First-principles data

Bi2Te3 in R-3m, sheet, 3 layers by r²SCAN+D3(BJ) -> calculated smallest direct gap 0.652 eV; vs experiment: bulk Bi2Te3 (R-3m): smallest direct gap 0.18 eV
rock-salt NaCl(110) surface in Fm3̄m, 10.0 Å thick layer by GGA-PBE -> calculated smallest direct gap 4.232 eV; vs experiment: bulk NaCl (Fm-3m): band gap 9.1 eV
monoclinic HfZrS₂Se₂ in Cm, nanosheet, thickness of 3 layers by HSE06@PBE -> calculated smallest direct gap 1.354 eV
baddeleyite-type hafnium dioxide(010) surface, 5.2 Å thick layer by HSE06@PBE -> calculated smallest direct gap 3.428 eV; vs experiment: bulk HfO2 (monoclinic, P21/c): smallest direct gap 5.61 eV (powder, 300 K, diffuse reflectance)
rhombohedral InBP₂(112̄0) surface in R3m, 7.3 Å thick layer by GGA-PBEsol -> calculated smallest direct gap 0.743 eV
rhombohedral InGaSSe in R3m, nanosheet, thickness of 3 layers by rSCAN -> calculated smallest direct gap 1.146 eV
rhombohedral Li₂HCl(101̄0) surface in R3̄m, 4.8 Å thick layer by PBE+D3(BJ) -> calculated smallest direct gap 3.933 eV
cubic PtSiS(001) surface in P2₁3, 11.7 Å thick layer by r²SCAN -> calculated smallest direct gap 0.851 eV
rhombohedral magnesium tin nitride(112̄0) surface in R3m, 10.1 Å thick layer by HSE -> calculated smallest direct gap 1.192 eV; vs experiment: bulk MgSnN2 (alloy, Fm-3m): band gap 2.3 eV
cubic diamond (carbon) by GGA-PBE -> calculated smallest direct gap 5.574 eV; vs experiment: smallest direct gap 7.3 eV (diamond)
orthorhombic InAl₂P₃ in Imm2 by HSE06@PBE -> calculated smallest direct gap 2.365 eV
monoclinic ThTe₂I₂ in C2/m, nanosheet, thickness of 2 layers by HSE -> calculated smallest direct gap 1.868 eV